Relaxed structures from a DFT study of Se on O's site in HfSiO4 (I41/amd)

They can include metastable forms and reference structures, such as a clean host or a free molecule. Learned potentials proposed many of the starting structures, and made any amorphous part.

A periodic cell (Hf42O167SeSi42, charge +5, atomic moments summing to 0.8 μB), relaxed in r2SCAN with forces of up to 0.15 eV/Å left:
252
Lattice="-13.1625 0 5.9708 -6.5812 -13.1625 0 3.2906 3.2906 14.927" pbc="T T T"
O -4.522 -8.15 0.32
Si -3.287 -4.844 0.705
O -6.328 -10.248 1.688
O -9.823 -12.701 1.81
O -3.283 -6.071 1.788
O -3.278 -3.669 1.822
Se -6.959 -11.889 1.971
Si -6.574 -4.888 2.234
Hf -3.317 -1.618 2.233
O -5.333 -8.25 2.64
O -7.804 -8.078 2.581
O -1.171 -1.531 2.603
O -5.367 -1.608 2.655
Si -5.102 -9.957 3.018
O -11.986 -11.515 3.32
O -7.785 -4.933 3.316
O -5.358 -4.945 3.311
O -7.804 -11.657 3.403
Hf -9.986 -11.506 3.746
Si -6.675 -8.095 3.697
Hf -9.875 -4.924 3.725
Hf -3.289 -4.884 3.744
Si -6.591 -1.617 3.729
O -9.837 -9.439 4.118
O -3.299 -7.054 4.081
O -9.862 -7.011 4.137
O -9.875 -2.844 4.143
O -3.269 -2.832 4.127
O -3.3 -0.408 4.133
O -6.333 -9.587 4.324
O -13.177 -9.466 4.807
O -13.162 -7.051 4.799
O -6.577 -2.842 4.801
O 0.053 -0.451 4.819
O -6.61 -0.408 4.821
O -6.603 -7.037 4.863
Si -9.842 -8.23 5.209
Hf -13.159 -5.002 5.18
Hf -6.591 -4.878 5.227
Si -9.875 -1.629 5.22
Si -3.286 -1.622 5.221
Hf -6.547 -11.626 5.311
Hf -13.217 -11.522 5.261
O -11.109 -11.505 5.631
O -8.648 -11.497 5.609
O -11.098 -4.96 5.631
O -8.656 -4.939 5.625
O -4.513 -4.931 5.613
O -2.089 -4.93 5.604
O -15.39 -11.409 5.703
O -17.91 -11.612 5.764
O -8.592 -8.28 6.253
O -15.249 -8.232 6.276
O -11.057 -8.245 6.29
O -4.577 -8.224 6.282
O -11.1 -1.638 6.304
O -8.668 -1.641 6.314
O -4.507 -1.633 6.291
O -2.061 -1.631 6.287
Si -9.868 -11.512 6.699
Hf -13.111 -8.262 6.675
Si -9.875 -4.966 6.701
Si -3.295 -4.932 6.698
Hf -13.15 -1.884 6.71
Hf -6.573 -1.633 6.717
Si -16.622 -11.527 6.754
Hf -6.594 -8.137 6.838
O -13.17 -10.306 7.126
O -6.552 -10.284 7.05
O -13.189 -6.221 7.115
O -6.585 -6.115 7.144
O -13.163 -3.81 7.131
O -6.586 -3.698 7.116
O -6.618 0.44 7.13
O 0.006 0.436 7.139
O -3.293 -6.169 7.744
O -9.866 -10.299 7.78
O -16.881 -10.231 7.836
O -9.854 -6.188 7.773
O -9.891 -3.746 7.778
O -3.295 -3.72 7.781
O -3.277 0.433 7.773
O -9.868 0.454 7.853
Hf -16.314 -8.017 8.083
Si -13.144 -11.515 8.214
Si -6.559 -11.478 8.197
Hf -9.882 -8.25 8.215
Hf -3.285 -8.238 8.162
Si -13.168 -5.034 8.217
Si -6.587 -4.892 8.22
Hf -9.842 -1.715 8.187
Hf -3.29 -1.638 8.198
O -14.392 -8.294 8.627
O -11.956 -8.247 8.598
O -7.798 -8.216 8.626
O -5.373 -8.213 8.636
O -7.798 -1.651 8.624
O -11.944 -1.633 8.58
O -5.368 -1.625 8.611
O -1.213 -1.647 8.609
O -14.376 -11.471 9.28
O -11.932 -11.529 9.286
O -14.396 -4.982 9.27
O -11.949 -4.998 9.276
O -7.806 -4.917 9.287
O -5.368 -4.914 9.287
O -1.198 1.69 9.263
O 1.234 1.679 9.279
O -18.364 -11.557 9.431
Si -13.151 -8.258 9.698
Si -6.589 -8.216 9.721
Hf -9.873 -4.988 9.696
Hf -3.301 -4.915 9.674
Si -13.139 -1.656 9.694
Si -6.575 -1.639 9.703
Si 0 -1.637 9.695
Hf -3.264 1.638 9.683
Hf -16.289 -11.788 9.866
O -3.288 -6.995 10.043
O -16.826 -9.515 10.052
O -9.883 -9.455 10.102
O -9.889 -7.04 10.102
O -9.893 -2.938 10.101
O -3.298 -2.858 10.109
O -9.844 -0.561 10.143
O -3.276 -0.424 10.096
O -13.176 -2.886 10.738
O -13.147 -9.472 10.771
O -6.599 -9.433 10.787
O -13.185 -7.035 10.762
O -6.607 -6.998 10.783
O -6.57 -2.853 10.782
O -6.602 -0.416 10.776
O 0.009 -0.416 10.772
Si -3.301 -8.216 11.08
Si -16.552 -8.246 11.153
Si -9.9 -8.248 11.19
Hf -13.162 -4.961 11.186
Hf -6.596 -4.917 11.192
Si -9.87 -1.782 11.231
Si -3.291 -1.635 11.181
Hf -6.501 1.634 11.226
Hf 0.014 1.651 11.194
O -15.198 -11.566 11.646
O -11.1 -4.968 11.602
O -8.665 -4.962 11.604
O -4.518 -4.97 11.61
O -2.088 -4.945 11.607
O -4.471 1.649 11.605
O -2.046 1.664 11.596
O 2.085 1.683 11.639
O -17.624 -11.62 11.678
O -15.294 -8.343 12.167
O -4.522 -8.217 12.171
O -11.112 -8.241 12.268
O -8.681 -8.233 12.268
O -11.095 -1.706 12.283
O -8.652 -1.712 12.289
O -4.504 -1.618 12.267
O -2.077 -1.632 12.265
Hf -13.176 -8.245 12.661
Hf -6.656 -8.215 12.651
Si -9.883 -4.961 12.681
Si -3.304 -4.927 12.673
Hf -13.162 -1.688 12.712
Hf -6.577 -1.648 12.691
Hf -0.002 -1.628 12.663
Si -3.253 1.671 12.681
Si -9.83 1.603 12.751
O -13.156 -10.312 13.098
O -6.549 -10.265 13.114
O -13.198 -6.17 13.077
O -6.588 -6.165 13.098
O -13.177 -3.74 13.078
O -6.584 -3.724 13.093
O -6.556 0.425 13.109
O 0.011 0.452 13.095
O -3.318 -3.698 13.749
O -16.436 -10.314 13.768
O -9.852 -10.284 13.767
O -9.88 -6.171 13.768
O -3.29 -6.129 13.82
O -9.881 -3.746 13.765
O -9.824 0.395 13.817
O -3.267 0.459 13.763
Hf -3.334 -8.211 13.874
Hf -3.29 -1.575 14.143
Hf -9.897 -8.225 14.183
Si -13.182 -4.955 14.162
Si -6.606 -4.941 14.164
Hf -9.862 -1.678 14.201
Si -6.573 1.641 14.191
Si 0.018 1.668 14.178
O -14.392 -8.23 14.547
O -11.963 -8.227 14.575
O -7.773 -8.208 14.579
O -5.284 -8.177 14.616
O -11.946 -1.649 14.588
O -7.787 -1.645 14.593
O -5.348 -1.643 14.598
O -1.217 -1.599 14.572
O -14.395 -4.936 15.246
O -11.966 -4.946 15.242
O -5.371 -4.949 15.234
O -7.804 -4.941 15.262
O -7.788 1.644 15.277
O 1.244 1.648 15.261
O -5.356 1.653 15.266
O -1.194 1.679 15.268
Si -13.181 -8.225 15.646
Hf -3.349 -4.777 15.582
Si -6.567 -8.192 15.652
Hf -9.899 -4.944 15.652
Si -6.573 -1.633 15.669
Hf -9.857 1.624 15.696
Hf -3.291 1.673 15.668
O -16.451 -9.448 16.028
O -9.894 -9.431 16.089
O -9.899 -7.01 16.089
O -9.873 -2.877 16.08
O -3.253 -2.824 16.075
O -9.872 -0.435 16.115
O -3.282 -0.395 16.081
O -13.176 -9.431 16.745
O -13.182 -7.012 16.737
O -13.174 -2.853 16.743
O -6.58 -2.854 16.747
O -6.537 -7 16.758
O -6.578 -0.424 16.76
Hf -13.18 -4.921 17.131
Si -9.911 -8.22 17.166
Hf -6.64 -4.905 17.15
Si -9.871 -1.666 17.165
Hf -6.577 1.649 17.164
O -11.116 -4.962 17.571
O -8.672 -4.96 17.572
O -8.654 1.698 17.621
O -4.514 1.669 17.582
O -15.263 -8.215 18.17
O -11.085 -1.677 18.247
O -8.655 -1.678 18.246
O -11.116 -8.221 18.273
Hf -13.149 -8.219 18.607
Si -9.896 -4.969 18.637
Si -9.871 1.661 18.697
O -13.162 -3.712 19.047
O -13.239 -6.168 19.074
O -6.591 2.904 19.097
O -9.858 0.404 19.74
O -9.897 2.859 19.852
Si -13.193 -4.925 20.113
O -11.934 -1.613 20.548

A periodic cell (Hf42O167SeSi42), relaxed in r2SCAN:
252
Lattice="-13.1625 0 5.9708 -6.5812 -13.1625 0 3.2906 3.2906 14.927" pbc="T T T"
O -4.507 -8.199 0.331
Si -3.289 -4.951 0.742
O -6.576 -10.087 1.205
Se -6.623 -12.804 1.27
O -9.814 -12.733 1.819
O -3.285 -6.165 1.824
O -3.303 -3.741 1.829
Si -6.581 -4.888 2.249
Hf -3.268 -1.664 2.234
Si -6.583 -11.088 2.45
O -7.802 -8.158 2.687
O -5.359 -8.157 2.688
O -1.236 -1.867 2.675
O -5.352 -1.634 2.652
O -11.941 -11.525 3.315
O -7.801 -4.909 3.318
O -5.367 -4.914 3.324
O -7.817 -11.195 3.479
O -5.348 -11.209 3.474
Hf -9.869 -4.944 3.725
Hf -3.298 -4.936 3.734
Si -6.572 -1.641 3.726
Hf -9.879 -11.506 3.752
Si -6.581 -8.157 3.763
O -9.853 -2.875 4.125
O -3.255 -0.429 4.134
O -9.91 -9.436 4.155
O -9.884 -7.009 4.154
O -3.284 -7.004 4.153
O -3.321 -2.869 4.154
O -0.002 -0.416 4.734
O -13.164 -9.485 4.803
O -13.163 -7.068 4.801
O -6.585 -6.948 4.838
O -6.58 -2.852 4.812
O -6.578 -0.431 4.811
O -6.578 -9.353 4.88
Hf -13.174 -11.544 5.231
Si -9.883 -8.225 5.235
Hf -13.164 -5.048 5.19
Hf -6.584 -4.911 5.238
Si -9.868 -1.669 5.215
Si -3.289 -1.643 5.221
Hf -6.584 -11.48 5.291
O -11.1 -11.529 5.643
O -17.661 -11.448 5.577
O -11.096 -4.961 5.635
O -8.662 -4.935 5.638
O -4.511 -4.931 5.642
O -2.075 -4.93 5.64
O -15.244 -11.54 5.651
O -8.669 -11.542 5.683
O -15.237 -8.253 6.301
O -11.099 -8.243 6.314
O -8.668 -8.221 6.315
O -4.499 -8.217 6.313
O -11.088 -1.762 6.282
O -8.658 -1.641 6.302
O -4.508 -1.632 6.301
O -2.076 -1.644 6.304
Hf -13.155 -1.986 6.638
Si -16.487 -11.516 6.709
Si -9.894 -11.529 6.736
Hf -13.168 -8.297 6.719
Hf -6.585 -8.204 6.733
Si -9.877 -4.952 6.717
Si -3.292 -4.933 6.716
Hf -6.584 -1.649 6.718
O -13.166 -10.339 7.136
O -6.586 -10.304 7.148
O -13.166 -6.271 7.142
O -6.585 -6.142 7.145
O -13.164 -3.913 7.107
O -6.587 -3.715 7.137
O -6.584 0.406 7.139
O -0.003 0.418 7.129
O -16.474 -10.303 7.797
O -9.89 -10.31 7.811
O -9.879 -6.168 7.796
O -3.289 -6.149 7.792
O -9.863 -3.744 7.805
O -3.293 -3.718 7.797
O -9.937 0.426 7.792
O -3.318 0.422 7.816
Si -13.169 -11.546 8.222
Hf -16.456 -8.229 8.218
Hf -9.877 -8.236 8.217
Hf -3.287 -8.231 8.195
Si -13.165 -5.08 8.237
Si -6.583 -4.929 8.219
Hf -9.891 -1.667 8.207
Hf -3.294 -1.646 8.211
Si -0.003 1.63 8.217
O -14.383 -8.264 8.63
O -11.947 -8.269 8.637
O -7.8 -8.233 8.628
O -5.364 -8.23 8.625
O -11.929 -1.859 8.64
O -5.371 -1.655 8.623
O -1.218 -1.652 8.617
O -7.808 -1.65 8.624
O -14.389 -11.533 9.29
O -11.954 -11.532 9.3
O -14.382 -4.995 9.299
O -11.946 -4.998 9.299
O -7.798 -4.938 9.297
O -5.364 -4.93 9.291
O -1.219 1.63 9.291
O 1.219 1.631 9.282
Hf -16.452 -11.509 9.723
Si -13.167 -8.255 9.71
Si -6.582 -8.234 9.704
Hf -9.868 -4.945 9.705
Hf -3.289 -4.932 9.692
Si -13.163 -1.703 9.69
Si -6.59 -1.653 9.7
Si -0.001 -1.657 9.693
Hf -3.294 1.642 9.708
O -16.423 -9.437 10.129
O -9.866 -9.45 10.125
O -9.869 -7.018 10.118
O -3.289 -7.011 10.086
O -9.847 -2.876 10.126
O -3.291 -2.858 10.113
O -9.908 -0.435 10.103
O -3.29 -0.427 10.117
O -13.168 -9.464 10.794
O -6.582 -9.453 10.78
O -13.165 -7.034 10.787
O -6.585 -7.014 10.78
O -13.16 -2.875 10.829
O -6.586 -2.865 10.782
O -6.585 -0.436 10.779
O 0.003 -0.442 10.773
Si -3.289 -8.233 11.149
Si -16.446 -8.22 11.202
Si -9.87 -8.231 11.2
Hf -13.164 -4.952 11.211
Hf -6.583 -4.938 11.197
Si -9.876 -1.648 11.19
Si -3.292 -1.642 11.193
Hf -6.577 1.633 11.202
Hf 0.005 1.634 11.189
O -17.661 -11.55 11.649
O -15.23 -11.533 11.61
O -11.089 -4.946 11.609
O -8.655 -4.949 11.607
O -4.506 -4.916 11.596
O -2.072 -4.918 11.595
O -4.503 1.645 11.611
O -2.069 1.651 11.607
O -4.51 -8.217 12.223
O -15.231 -8.224 12.284
O -11.086 -8.231 12.277
O -8.655 -8.228 12.281
O -11.089 -1.647 12.273
O -8.658 -1.636 12.269
O -4.508 -1.632 12.271
O -2.075 -1.638 12.27
Hf -13.158 -8.238 12.692
Hf -6.588 -8.226 12.684
Si -9.87 -4.945 12.684
Si -3.289 -4.894 12.669
Hf -13.164 -1.658 12.678
Hf -0.004 -1.658 12.675
Hf -6.583 -1.65 12.683
Si -9.854 1.629 12.702
Si -3.284 1.657 12.684
O -13.153 -10.309 13.103
O -6.553 -10.312 13.105
O -13.16 -6.16 13.099
O -6.586 -6.142 13.089
O -13.162 -3.728 13.114
O -6.58 -3.716 13.098
O -6.573 0.422 13.099
O -0.016 0.414 13.079
O -3.289 -6.101 13.749
O -3.289 -3.674 13.747
O -16.437 -10.31 13.767
O -9.866 -10.293 13.766
O -9.87 -6.159 13.768
O -9.868 -3.728 13.759
O -9.846 0.416 13.783
O -3.281 0.442 13.763
Hf -3.291 -8.158 14.044
Hf -9.865 -8.227 14.185
Si -13.16 -4.947 14.184
Si -6.579 -4.932 14.178
Hf -9.871 -1.66 14.176
Hf -3.289 -1.609 14.174
Si -6.569 1.637 14.18
Si 0.004 1.62 14.17
O -5.38 -8.146 14.527
O -14.374 -8.234 14.594
O -11.94 -8.234 14.594
O -7.794 -8.241 14.606
O -11.946 -1.657 14.587
O -7.795 -1.662 14.587
O -5.36 -1.641 14.591
O -1.214 -1.644 14.587
O 1.223 1.52 15.237
O -14.377 -4.95 15.259
O -11.943 -4.949 15.26
O -7.794 -4.943 15.257
O -5.363 -4.908 15.259
O -7.786 1.636 15.255
O -5.353 1.64 15.258
O -1.206 1.655 15.256
Si -13.157 -8.236 15.672
Si -6.552 -8.221 15.663
Hf -9.868 -4.949 15.664
Hf -3.289 -4.828 15.655
Si -6.579 -1.653 15.667
Hf -9.863 1.622 15.663
Hf -3.279 1.664 15.672
O -16.451 -9.46 16.065
O -9.872 -9.442 16.088
O -9.871 -7.016 16.088
O -9.871 -2.886 16.072
O -3.289 -2.802 16.086
O -9.87 -0.458 16.081
O -3.284 -0.392 16.088
O -13.154 -7.018 16.75
O -13.167 -2.873 16.744
O -6.584 -0.437 16.744
O -13.157 -9.453 16.751
O -6.562 -7.008 16.752
O -6.577 -2.866 16.752
Si -9.868 -8.23 17.169
Hf -13.16 -4.945 17.162
Hf -6.576 -4.937 17.172
Si -9.872 -1.676 17.154
Hf -6.574 1.635 17.157
O -11.086 1.593 17.547
O -8.648 1.594 17.546
O -11.086 -4.962 17.572
O -8.653 -4.959 17.571
O -4.5 1.653 17.578
O -15.231 -8.218 18.192
O -11.085 -8.238 18.25
O -11.089 -1.699 18.233
O -8.656 -1.697 18.235
Si -9.87 -4.987 18.644
Si -9.867 1.61 18.621
Hf -13.156 -8.231 18.654
O -13.158 -6.15 19.06
O -13.16 -3.725 19.067
O -6.601 2.85 19.076
O -9.867 0.342 19.672
O -9.866 2.831 19.657
Si -13.163 -4.94 20.149
O -11.943 -1.674 20.557

A periodic cell (Hf16O63SeSi16, charge +2), relaxed in r2SCAN with forces of up to 0.48 eV/Å left:
96
Lattice="6.5812 -6.5812 5.9708 6.5812 6.5812 5.9708 -6.5812 -6.5812 5.9708" pbc="T T T"
Se 0.86 0.125 1.541
O -1.241 -1.731 2.6
O 1.169 -1.357 2.692
Si -0.135 -1.586 3.762
Hf 3.343 1.669 3.765
O 3.255 -2.842 4.115
O 3.296 -0.417 4.129
O 0.034 -2.828 4.765
O -0.112 -0.361 4.802
Hf 0.012 -4.913 5.219
Si 3.269 -1.631 5.215
O 4.55 -4.981 5.631
O -2.08 -4.88 5.592
O 2.099 -4.933 5.626
O 4.529 1.644 5.643
O -4.539 -4.969 5.675
O 2.091 1.604 5.684
O 4.499 -1.668 6.281
O 2.054 -1.617 6.291
Hf 6.413 4.622 6.529
Si -3.246 -4.932 6.714
Si 3.316 -4.948 6.708
Hf -0.016 -1.624 6.712
Hf 6.559 -1.65 6.719
Si 3.313 1.623 6.735
O -0.01 -6.126 7.104
O 6.542 -3.808 7.077
O -0.001 -3.696 7.115
O 6.577 0.363 7.133
O 6.605 2.75 7.112
O -3.074 -6.151 7.79
O 3.334 -6.164 7.789
O -3.31 -3.73 7.8
O 3.294 -3.728 7.776
O 3.331 0.414 7.822
O 3.305 2.852 7.798
Hf -3.181 -8.258 8.2
Hf 3.251 -8.238 8.208
Si 0.003 -4.917 8.188
Hf 3.273 -1.664 8.207
Si 6.58 1.559 8.221
Si 6.596 -4.643 8.438
O -1.197 -8.237 8.608
O 1.215 -8.193 8.608
O 5.352 -1.673 8.614
O 7.767 -1.689 8.624
O -1.238 -1.607 8.592
O 1.199 -1.623 8.609
O 1.22 -4.96 9.266
O -1.19 -4.926 9.294
O 5.367 1.63 9.282
O 7.794 1.63 9.287
O 5.333 -4.808 9.369
O 7.809 -4.594 9.486
Si 0.016 -8.213 9.681
Hf 3.268 -4.944 9.708
Si -0.026 -1.615 9.661
Si 6.553 -1.618 9.71
Hf 3.313 1.623 9.695
Hf 9.844 1.632 9.692
O 3.24 -9.46 10.106
O 3.298 -7.027 10.108
O 3.273 -2.878 10.085
O 9.893 -2.854 10.106
O 9.83 -0.424 10.096
O 3.251 -0.448 10.152
O 0.003 -9.432 10.75
O -0.055 -2.903 10.683
O -0.013 -7.027 10.776
O 6.515 -2.793 10.835
O -0.044 -0.434 10.791
O 6.569 -0.385 10.761
Hf -0.025 -11.438 11.028
Hf 0.014 -5.012 11.148
Si 3.266 -8.246 11.189
Si 3.257 -1.697 11.199
Si 9.811 -1.638 11.164
Hf 6.576 -4.868 11.283
O 2.059 -4.957 11.598
O 4.491 -4.922 11.637
O 11.031 -1.658 12.239
O 4.488 -8.256 12.26
O 2.046 -8.24 12.267
O 2.053 -1.853 12.283
O 4.487 -1.664 12.275
O 8.623 -1.641 12.262
Si 3.269 -4.946 12.691
Hf 6.569 -1.603 12.661
O 6.577 -6.138 13.101
O 6.595 -3.69 13.109
O 3.259 -6.163 13.765
O 3.273 -3.739 13.79
Hf 3.269 -8.235 14.163
Si 6.586 -4.92 14.155
O 5.362 -4.904 15.228
O 7.792 -4.927 15.245

A periodic cell (Hf16O63SeSi16, charge +2), relaxed in r2SCAN with forces of up to 0.34 eV/Å left:
96
Lattice="6.5812 -6.5812 5.9708 6.5812 6.5812 5.9708 -6.5812 -6.5812 5.9708" pbc="T T T"
O 1.174 -1.597 2.601
O -1.252 -1.845 2.697
Si -0.013 -1.712 3.72
Hf 3.28 1.615 3.736
O 3.284 -0.474 4.126
O 3.332 -2.919 4.151
O 0.091 -2.922 4.803
O -0.047 -0.502 4.823
Si 3.302 -1.684 5.218
Hf 0.031 -4.95 5.259
O 2.291 -4.961 5.599
O -4.458 -4.94 5.6
O 4.487 1.637 5.613
O -2.023 -4.943 5.656
O 2.05 1.605 5.657
O 4.863 -5.226 6.083
O 2.087 -1.668 6.297
O 4.522 -1.666 6.289
Hf 6.595 4.712 6.616
Si -3.26 -4.949 6.715
Hf 0.02 -1.694 6.719
Hf 6.599 -1.529 6.687
Si 3.283 1.616 6.71
Si 3.346 -5.004 6.818
O 0.053 -3.748 7.11
O 6.546 0.467 7.082
O 6.588 2.802 7.137
O 0.058 -6.144 7.156
Se 6.128 -6.018 7.297
O 6.693 -3.415 7.367
O -3.271 -6.181 7.77
O -3.327 -3.744 7.798
O 3.352 -3.746 7.816
O 3.302 0.407 7.792
O 3.306 2.822 7.797
O 3.216 -6.21 7.873
Hf 3.303 -8.293 8.233
Hf -3.301 -8.233 8.208
Si 0.012 -4.923 8.227
Hf 3.308 -1.653 8.202
Si 6.569 1.605 8.223
O 1.211 -8.263 8.635
O -1.213 -8.231 8.626
O -1.203 -1.683 8.601
O 1.233 -1.671 8.594
O 5.365 -1.445 8.614
O 7.854 -1.33 8.588
Si 6.604 -4.137 8.782
O 7.805 -5.078 9.319
O -1.228 -4.938 9.266
O 1.208 -4.915 9.311
O 5.387 1.596 9.322
O 7.784 1.583 9.303
O 5.292 -4.778 9.507
Si 6.63 -1.495 9.617
Hf 9.822 1.607 9.611
Si -0.004 -8.233 9.709
Si 0.018 -1.647 9.664
Hf 3.34 1.619 9.674
Hf 3.262 -4.954 9.775
O 3.265 -9.485 10.122
O 3.331 -7.042 10.134
O 3.29 -2.861 10.114
O 9.824 -2.87 10.082
O 3.291 -0.425 10.128
O 9.955 -0.422 10.146
O 6.739 -3.034 10.175
O 0.003 -6.996 10.746
O 0.005 -2.887 10.738
O 0.041 -0.425 10.723
O 0.002 -9.433 10.802
O 6.601 -0.512 10.884
Hf 0.173 -11.459 11.009
Si 3.31 -8.263 11.198
Hf -0.028 -4.96 11.161
Si 3.315 -1.654 11.191
Si 9.86 -1.673 11.188
Hf 6.552 -5.091 11.277
O 2.044 -4.958 11.615
O 4.488 -4.972 11.69
O 4.528 -8.298 12.275
O 2.093 -8.219 12.265
O 2.089 -1.663 12.267
O 4.547 -1.698 12.261
O 8.628 -1.7 12.258
O 11.079 -1.729 12.267
Si 3.247 -4.953 12.7
Hf 6.595 -1.593 12.783
O 6.557 -3.717 13.012
O 6.545 -6.177 13.125
O 3.29 -6.159 13.782
O 3.21 -3.733 13.773
Si 6.55 -4.908 14.139
Hf 3.308 -8.248 14.168
O 7.814 -4.906 15.17
O 5.362 -4.88 15.269

A periodic cell (Hf16O63SeSi16, charge +6), relaxed in r2SCAN with forces of up to 0.21 eV/Å left:
96
Lattice="6.5812 -6.5812 5.9708 6.5812 6.5812 5.9708 -6.5812 -6.5812 5.9708" pbc="T T T"
O 1.145 -1.596 2.554
Si 0.101 -1.581 3.788
Hf 3.382 1.549 3.868
O 3.268 -2.899 4.145
O 3.252 -0.476 4.168
O -0.036 -2.845 4.751
O 0.121 -0.373 4.835
Hf 0.01 -4.93 5.223
Si 3.257 -1.698 5.235
O -4.521 -5.111 5.632
O 2.131 -4.956 5.624
O -2.065 -4.883 5.678
O 2.116 1.644 5.692
O 4.543 1.573 5.674
O 4.675 -4.885 5.805
O 2.067 -1.697 6.333
O 4.487 -1.714 6.292
Hf 6.506 -1.598 6.61
Hf 6.697 4.675 6.602
Si -3.297 -5.043 6.687
Si 3.314 -4.792 6.665
Hf 0.032 -1.628 6.743
Si 3.327 1.599 6.761
O 0.012 -6.135 7.094
O 6.795 -3.784 7.062
O 0.031 -3.695 7.124
O 6.529 2.786 7.147
O 6.639 0.37 7.151
O 3.617 -6.183 7.713
O -3.659 -3.723 7.717
O 3.319 0.398 7.83
O 3.369 2.819 7.838
O -3.252 -6.138 7.859
O 3.221 -3.763 7.879
Se 5.381 -6.119 7.98
Hf 3.143 -8.391 8.245
Hf -3.259 -8.233 8.212
Si -0.009 -4.925 8.181
Si 7.893 -3.685 8.216
Hf 3.291 -1.642 8.228
Si 6.59 1.567 8.241
O -1.233 -8.208 8.599
O 1.183 -8.183 8.591
O 5.406 -1.652 8.562
O -1.158 -1.598 8.648
O 5.328 -7.825 8.714
O 7.815 -2.076 8.705
O 1.25 -1.566 8.661
O 5.268 -5.1 9.269
O 1.197 -5.011 9.284
O -1.223 -4.893 9.269
O 5.385 1.597 9.321
O 7.818 1.636 9.289
O 7.866 -4.794 9.356
Si -0.035 -8.189 9.663
Si 6.499 -1.694 9.738
Si 0.053 -1.581 9.741
Hf 3.333 1.6 9.719
Hf 9.861 1.65 9.666
Hf 3.142 -4.868 9.849
O 3.266 -9.438 10.135
O 3.209 -6.998 10.099
O 3.324 -2.852 10.139
O 9.987 -2.882 10.101
O 3.363 -0.434 10.116
O 9.92 -0.437 10.129
O 0.011 -9.398 10.739
O 0.075 -2.886 10.746
O 6.663 -0.449 10.736
O -0.058 -6.996 10.764
O 6.449 -2.904 10.797
O 0.017 -0.424 10.919
Hf 0.077 -11.416 11.053
Si 3.258 -8.197 11.216
Hf -0.008 -4.98 11.177
Si 9.945 -1.676 11.208
Si 3.343 -1.628 11.202
Hf 6.638 -4.92 11.282
O 4.502 -4.942 11.6
O 2.052 -4.89 11.656
O 2.054 -8.174 12.321
O 4.501 -8.208 12.296
O 2.114 -1.652 12.267
O 8.712 -1.691 12.289
O 11.166 -1.669 12.329
O 4.529 -1.605 12.296
Si 3.313 -4.91 12.701
Hf 6.575 -1.628 12.665
O 6.578 -6.134 13.108
O 6.604 -3.701 13.107
O 3.292 -6.125 13.789
O 3.306 -3.708 13.778
Hf 3.449 -8.105 14.199
Si 6.587 -4.918 14.174
O 7.82 -4.902 15.242
O 5.383 -4.928 15.277
